Calculated properties

tetragonal Tl₂Se₅ in I4/m by DFT-r2SCAN -> hole mass (harmonic mean over directions) 0.608 m_e, shear modulus (Hill average) 13.82 GPa, Young's modulus (Hill average) 33.68 GPa, elastic constant C11 41.36 GPa, elastic constant C12 -0.73 GPa
Au3Cu2Sn in R32 by DFT-PBEsol -> volume 17.8 Å³/atom
trigonal SrBaPCl in P3m1 by DFT-PBEsol -> formation energy -1.64 eV/atom
rhombohedral ReB₃ in R-3m by r²SCAN+SOC -> density of states within about 0.2 eV of the Fermi level 0.315 states/eV per atom
Nb2V3Ni in R-3m by DFT-PBEsol -> formation energy -0.11 eV/atom
LaYO3 in P21/m by DFT-HSE06 -> formation energy -3.55 eV/atom
Ca3AgAl3Sn2 in P-62m by DFT-r2SCAN -> formation energy -0.49 eV/atom
monoclinic ZrS₂ in C2/m by DFT-PBEsol (remark: doubtful) -> mean electronic relative permittivity 11.84, long-wavelength refractive index (mean over directions) 3.441; vs experiment: ZrS2 (P-3m1): electronic permittivity = 9.23 (in the basal plane, infrared reflectivity), refractive index = 1.74 (at 589 nm, least principal value)
trigonal Sc₂AuGa₃ in P3m1 by DFT-HSE06 -> lowest optical phonon at the zone centre (negative if imaginary) 97.18 cm⁻¹
rhombohedral KLi₂AsBr₆ in R-3 by DFT-PBEsol (remark: without LO-TO splitting) -> highest zone-center phonon frequency 295 cm-1
KSiO2H in Cmcm by DFT-PBEsol -> density 1.346 g/cm³, mean distance to the nearest neighbour 1.747 Å, lattice constant a 6.468 Å, lattice constant c 7.518 Å, mean distance from the Si site to its 3 nearest neighbours 1.537 Å
orthorhombic LiInSeS in I2₁2₁2₁ by DFT-PBEsol -> volume 24.0 Å³/atom
trigonal Cd₃PbS₃Te in P3m1 by optB88-vdW -> formation energy -0.58 eV/atom
cubic Ni₃PtN in Pm-3m by PBEsol+DMFT -> largest lasting moment of a d shell in the paramagnet 0.206 μB, largest instantaneous moment of a d shell 1.091 μB, mass enhancement of the quasiparticles 1.539
tetragonal Mg₂PdAg in P4/mmm by LDA+U+SOC (remark: doubtful) -> density of states within about 0.2 eV of the Fermi level 0.344 states/eV per atom
ferroelectric NaNO₂, pressure: 2.5 GPa by DFT-PBEsol -> volume 12.2 Å³/atom; vs experiment: NaNO2 (Imm2) at ambient pressure: volume = 13.83 Å³/atom (diffraction)
orthorhombic Pb₅S₂Se₃ in Immm by DFT-PBEsol -> shear modulus (Hill average) 30.90 GPa, Young's modulus (Hill average) 78.32 GPa, Poisson's ratio (Hill average) 0.267, longitudinal speed of sound in a polycrystal 3.461 km/s, transverse speed of sound in a polycrystal 1.950 km/s, elastic Debye temperature 214.4 K
trigonal SiGe₇ in P3m1 by DFT-PBEsol -> lowest optical phonon at the zone centre (negative if imaginary) 49.16 cm⁻¹, mean lattice thermal conductivity at 300 K 34.60 W/(m K), lattice thermal conductivity across the c axis at 300 K 37.92 W/(m K), lattice thermal conductivity along the c axis at 300 K 27.98 W/(m K), mean lattice thermal conductivity at 300 K with a single isotope of each element 38.68 W/(m K)
Mg2Zn2S3Te in P3m1, at 2 GPa by PET-MAD-S 1.6 (machine-learned potential) -> lowest optical phonon at the zone centre (negative if imaginary) 36.60 cm⁻¹
thiogallate-type CdAl₂S₄ by DFT-r2SCAN (remark: without LO-TO splitting) -> highest zone-center phonon frequency 449 cm-1; vs experiment: highest zone-centre phonon = 446.9 cm⁻¹ (single crystal, Raman scattering at room temperature)
bixbyite In₂O₃ in Ia-3, (111) in-plane biaxial strain of +1.5% by r²SCAN+D3(BJ) -> mean electronic relative permittivity 4.375, long-wavelength refractive index (mean over directions) 2.092; vs experiment: unstrained In2O3 (Ia-3): electronic permittivity = 4.5; unstrained In2O3 (cubic, Ia-3): refractive index = 2.093 (at 589 nm)
chalcopyrite AgAlS2 in I-42d, -2% uniaxial strain along [001] by DFT-r2SCAN -> mean transverse strain 0.798 %
orthorhombic PtPdGeSi in Pmn2₁, using the PtNiGeSi cell parameters by DFT-r2SCAN -> theoretical band gap 0.00 eV
trigonal SnHfS₂Se₂ in P3m1 by optB88-vdW -> theoretical smallest direct gap 1.206 eV